FeSbSe4 (P-6m2)
functional: rev-vdW-DF2
ρ: 6.127 g cm⁻³
mean nearest-neighbour (NN) spacing: 2.640 Å
cell length a: 3.564 Å
c-axis length: 12.16 Å
mean bond length between the Sb site and its 6 nearest neighbours: 2.809 Å

ordered EuSe₀.₅Te₀.₅ (R-3m, #166)
functional: SevenNet-l3i5 (machine-learned potential)
volume per atom: 32.4 A^3/atom

TiW2Si2C5 (R3m)
functional: MS2
volume per atom: 11.8 A^3/atom

BiInS₂Te (Imm2, #44)
functional: DFT-PBE
theoretical Eg: 1.24 eV

Sc₂LuAlO₆ (P-6m2, #187), 3 GPa
functional: r²SCAN0
theoretical Eg: 6.39 eV

Ga4PAsSb2 (Cm), -1.6% biaxial strain in the (001) plane
functional: hybrid DFT (HSE06)
theoretical Eg: 1.04 eV

rhombohedral elemental antimony, (0001) plane strained biaxially by +2%
functional: SevenNet-0 (machine-learned potential)
remark: without LO-TO splitting
top zone-centre optical mode: 127 cm⁻¹
experiment: unstrained Sb (R-3m): highest zone-centre phonon = 155.8 cm⁻¹ (single crystal, 7 K, femtosecond pump-probe reflectivity)

CuInTe₂ (copper indium ditelluride) (P4/mmm, #123)
functional: DFT-PBEsol
D(E) averaged from about 0.2 eV below to about 0.2 eV above EF: 0.478 states/eV per atom
average Fermi velocity: 7.343 10⁵ m/s
energy relative to the P3m1 phase: 136.3 meV/atom
polycrystalline shear modulus in the Voigt-Reuss-Hill approximation: 30.93 GPa
VRH Young's modulus: 80.03 GPa
experiment: CuInTe2 (chalcopyrite, I-42d): Young's modulus = 64 GPa (ultrasound)

GeSc₂Se₂Te₂ (R3m, #160), 3 GPa
functional: PBE+D3(BJ)
cell length a: 3.656 Å
c-axis length: 44.24 Å
ρ: 5.600 g cm⁻³
mean nearest-neighbour (NN) spacing: 2.663 Å
shortest center-to-vertex distance in the Ge coordination polyhedron: 2.565 Å
maximum first-shell Ge–neighbour separation r_max: 2.828 Å

CsGeBrI₂ (P4/mmm, #123)
functional: HSE06@PBE
theoretical Eg: 0.85 eV

TiTe (titanium(II) telluride) (F-43m, #216)
functional: WC
remark: doubtful: it includes the strain energy of another functional's geometry
energy relative to the NiAs-type phase: 607.6 meV/atom

ordered Ge₀.₅Si₀.₅O₂ (P2₁, #4), (001) plane strained biaxially by -1%
functional: DFT-PBEsol
volume per atom: 14.5 A^3/atom